Calculated properties

Formula; Symmetry; System; measured; Functional; Remark; Result
Nb2CN; P3m1; (11-20) surface, 6.5 Å film; -; GGA-PBEsol; -; surface energy γ 1.7 J/m²
Al3NP3Y; Cm; -; -; MACE-MPA-0 (machine-learned potential); -; E_form -0.9 eV/atom
Al3GaO6; R3; neutral vacancy on the Ga sublattice (VGa), vs. pure elements, 40 atoms/cell; -; r2SCAN meta-GGA; doubtful: it includes the strain energy of another functional's geometry; E_f 9.3 eV
InGa2AlSb4; R3m; (11-20) surface, 4.4 Å film; -; GGA-PBE; -; IP 4.9 eV
cubic disilver oxide; Pn-3m; (111) facet, 10.9 Å thick layer; -; GGA-PBEsol; -; surface energy γ 0.6 J/m²
IrO2; -; (100) film, about 11 Å thick, with S for the outermost O; -; GGA-PBEsol; -; "average distance from each atom to its closest neighbor 1.994 Å; vertical distance between the top and bottom atoms 11.81 Å; dNN between a substituted site and the rest of the film 2.168 Å"
AgCuIn4; I422; (100) facet, 13.5 Å thick layer; -; GGA-PBEsol; -; average DOS within approximately ±0.2 eV of the Fermi level 0.415 states/eV per atom
PdTeSe; P3m1; Cl substituting for Se, 1 in 9; -; rSCAN; -; average DOS within approximately ±0.4 eV of the Fermi level 0.407 states/eV per atom
C2GeSi3; Pm; -; -; PET-OMat-S (machine-learned potential); -; compression modulus 134 GPa
GeO4Ti; Cmmm; (010) facet, 9.6 Å thick layer; -; GGA-PBEsol; -; calculated band gap Eg 0.8 eV
As3Ga2In3Sb2; R3m; (11-20) facet, 8.8 Å thick layer; -; PET-OMat-S+D3(BJ) (machine-learned potential); -; surface energy γ 0.6 J/m²
rhombohedral graphite (carbon); -; -; volume 8.74 Å³/atom (diffraction); rev-vdW-DF2; doubtful: the pseudopotential, basis or grid may have caused an error; volume per atom 9 Å^3/atom
Al2NP; P3m1; substitutional O impurity at the N site (ON), substitution level 1/9; -; DFT-LDA; doubtful; "total spin moment ms of the cell 0.481 Bohr magnetons; maximum site-projected spin moment 0.046 Bohr magnetons"
AsLiMn; P4/nmm; -; -; GGA-PBEsol; -; "a 3.679 Å; c 6.355 Å"
Cd2Se3TeZn2; R3m; -; -; GGA-PBEsol; -; "crystallographic density Dx 5.603 g/cm3; average distance from each atom to its closest neighbor 2.514 Å; a 4.226 Å; c 41.40 Å; average distance between Se and its 4 nearest neighbours 2.568 Å; average distance between Te and its 4 nearest neighbours 2.652 Å"
Al3N6ScY2; Pmmm; -; -; DFT-LDA; doubtful: it includes the strain energy of another functional's geometry; E_form -1.5 eV/atom
Al3As3Ga2P2; Cm; (010) facet, 7.9 Å thick layer; -; GGA-PBEsol; -; "average distance from each atom to its closest neighbor 2.370 Å; film thickness measured between the outermost atomic centers 6.539 Å; shortest nearest-neighbor distance 2.327 Å"
orthorhombic platinum monosilicide; Pnma; -; volume 14.95 Å³/atom (diffraction); GGA-PBEsol; -; volume per atom 15 Å^3/atom
I2La2Te; R-3m; two-dimensional crystal, 1L; -; LDA (VWN); -; average DOS within approximately ±0.2 eV of the Fermi level 0.515 states/eV per atom
SrFe2As2 (strontium iron arsenide); I4/mmm; (101) facet, 3.8 Å thick layer; -; r2SCAN meta-GGA; doubtful; IP 4.6 eV
Ta2N; P-31m; (10-10) surface, 9.1 Å film; -; GGA-PBEsol; -; surface energy γ 3.2 J/m²
PbS2Se2Sn7Te4; P1; -; -; GGA-PBEsol; -; E_form -0.4 eV/atom
ScAlO3 (scandium orthoaluminate); R3c; neutral H interstitial defect (H_i), periodic cell with 70 atoms; -; r²SCAN+D3(BJ)-ATM; -; "total spin moment ms of the cell 1 Bohr magnetons; maximum site-projected spin moment 0.087 Bohr magnetons"
NbS4Sn; P2/m; two-dimensional crystal, 2 monolayers; -; PBE+D3(BJ); -; cleavage energy 0.4 J/m²
C5Si4Sn; Cm; substitutional Ga impurity at the Sn site (GaSn), substitution level 1/5; -; GFN1-xTB (tight binding); -; "calculated largest energy gap near the Fermi level 1.710 eV; calculated energy of the lowest unoccupied state relative to the highest occupied state 0.000 eV"
spinel zinc indate; Fd-3m; -; -; DFT-LDA; -; calculated band gap Eg 1.2 eV
NbSi4Ti; Amm2; (010) facet, 5.3 Å thick layer; -; GGA-PBE; -; "average distance from each atom to its closest neighbor 2.495 Å; film thickness measured between the outermost atomic centers 3.826 Å; shortest nearest-neighbor distance 2.381 Å"
LiAuSn2; P-3m1; (10-10) surface, 3.8 Å film; -; r2SCAN meta-GGA; -; work function Φ 4.3 eV
8H-ZnS; P63mc; Te substituting for S (site 3 of 4), 1 in 24; undoped ZnS (8H, P63mc): band gap 3.83 eV; PBE0@PBE; -; "calculated largest energy gap near the Fermi level 3.419 eV; calculated energy of the lowest unoccupied state relative to the highest occupied state 3.419 eV"
tetrataenite (FeNi); -; (110) facet, 5.2 Å thick layer; -; WC; -; total magnetic moment per atom 1.7 μ_B/atom
CdCl2-type anhydrous magnesium chloride; -; -; band gap 9.2 eV; PBEsol+D3(BJ); -; "calculated largest energy gap near the Fermi level 5.607 eV; calculated energy of the lowest unoccupied state relative to the highest occupied state 5.607 eV"
NbSi4W; Cmmm; (010) facet, 16.1 Å thick layer; -; SevenNet-0 (machine-learned potential); -; surface energy γ 1.2 J/m²